Formula	Symmetry	System	Method	Average volume per atom [Å3/atom]	lab value
Ba2BO3Cl	P-3m1	-	DFT (PBEsol)	19.4	-
α-WCl₆	-	at a pressure of 2 GPa	r2SCAN+D3(BJ)	23.0	WCl6 (R-3) at ambient pressure: volume 25.50 Å³/atom (diffraction)
rock-salt HfN	-	+2% (111) biaxial strain	PET-OMat-S (machine-learned potential)	11.9	unstrained HfN (Fm-3m): volume 11.53 Å³/atom (diffraction)
trigonal AlGa₂NAs₂	No. 156	-	SG4	18.7	-